First-principles data

Ga₂Y₂ScN₅ [R3m, no. 160] by MN12-SX → computed minimum direct band gap 2.389 eV
InScY₂N₄ [P4mm, no. 99], +1% (001) biaxial strain by SCAN0 → computed minimum direct band gap 2.477 eV
Au2BrI [P-421m], +1% uniaxial strain along [110], other dimensions held by evGW0@r2SCAN → computed minimum direct band gap 2.809 eV
PdSeO₃ [P2₁/m, no. 11], -0.8% (001) biaxial strain by hybrid DFT (HSE06) → computed minimum direct band gap 3.140 eV
AlInSb₂ [P4̄m2, no. 115], -1% (001) biaxial strain by hybrid DFT (HSE06) → computed minimum direct band gap 1.189 eV
K5NaO2Po [P4/mmm] by DD-RSH-CAM → computed minimum direct band gap 2.604 eV
In2ZrF6 [C2/m], -1% uniaxial strain along [100] by DFT (r2SCAN) → computed minimum direct band gap 3.305 eV
ZnLiSBr [P3m1, no. 156], cell parameters taken from LiCdSBr by v2-sregTM → computed minimum direct band gap 2.056 eV
chalcopyrite SnMgSb₂ by mTASK → computed minimum direct band gap 1.370 eV
AlYSbAsO₈ [I4̄m2, no. 119] by r2SCAN+D3(BJ)-ATM+SOC → computed minimum direct band gap 2.420 eV
Al₂In₅As₄P₃ [R3m, no. 160] by hybrid DFT (HSE06) → computed minimum direct band gap 1.067 eV
AuSrF₅ [P1̄, no. 2] by GW (G₀W₀@HSE06) → computed minimum direct band gap 7.267 eV
In₂Cd₂Zn₃S₈ [F222, no. 22] by hybrid DFT (HSE06) → computed minimum direct band gap 2.333 eV
Al₅InAs₃P₃ [P3m1, no. 156] by revM11 → computed minimum direct band gap 6.508 eV
NaGaO2 [R-3m], +2% biaxial strain in the (0001) plane by DD-RSH-CAM → computed minimum direct band gap 6.813 eV
Al₃GaN₄ [Amm2, no. 38], ε_[100] = -1%, uniaxial by hybrid DFT (HSE06) → computed minimum direct band gap 4.479 eV [experimental value: Al3GaN4 (alloy, P63mc): band gap = 5.2 eV (film, doped, 295 K, photoluminescence)]
Mg₂SeTe [R3̄m, no. 166], -0.8% (0001) biaxial strain by HSEsol → computed minimum direct band gap 2.042 eV
InK₄I₃Br₂ [C2/m, no. 12], ε_[010] = +1%, uniaxial by DFT (r2SCAN) → computed minimum direct band gap 3.059 eV
ZnLiNaGeSe₄ [Pc, no. 7] by DFT-PBEsol → computed minimum direct band gap 1.718 eV
ZrGeO₄ [Cmmm, no. 65], +0.75% (001) biaxial strain by SG4 → computed minimum direct band gap 1.356 eV
CdRbSb [P6₃/mmc, no. 194] by hybrid DFT (HSE06) → computed minimum direct band gap 0.650 eV
hexagonal Na3Sb [P63/mmc], at 4 GPa by hybrid DFT (HSE06) → computed minimum direct band gap 1.439 eV [experimental value: Na3Sb (hexagonal, P63/mmc): band gap = 1.1 eV (n-type photocathode)]
LiHSe [Cc, no. 9], ε_[001] = -0.8%, uniaxial by optB88-vdW → computed minimum direct band gap 2.624 eV
TiCs₂F₆ [P3̄m1, no. 164] by GLLB-SC → computed minimum direct band gap 8.081 eV
Al2S3 [C2/m], -1% biaxial strain in the (001) plane by r2SCAN-L → computed minimum direct band gap 2.597 eV [experimental value: unstrained Al2S3 (P61): band gap = 4.1 eV]
InAlSTe [Pm], +1% biaxial strain in the (001) plane by DFT-PBEsol → computed minimum direct band gap 1.313 eV
InCaP [P3m1, no. 156] by hybrid DFT (HSE06) → computed minimum direct band gap 1.534 eV
Ba₃GeO₅ [P4̄3m, no. 215] by MS1 → computed minimum direct band gap 2.956 eV
stannite SnZnCu₂Se₄, +2% equibiaxial strain in (110), other strain components zero by HISS → computed minimum direct band gap 1.091 eV, strain-induced change in total energy 8.671 meV atom⁻¹, mean in-plane stress (negative in compression) 2.878 GPa [experimental value: unstrained SnZnCu2Se4 (kesterite, I-4): band gap = 1.0 eV (approximate value)]
BeInAlTeSe3 [P1] by hybrid DFT (HSE06) → computed minimum direct band gap 2.108 eV
PbRhTa [F4̄3m, no. 216] by QSGW → computed minimum direct band gap 2.001 eV
FeMg₂H₆ [Fm3̄m, no. 225], under 5 GPa pressure by B3LYP → computed minimum direct band gap 4.632 eV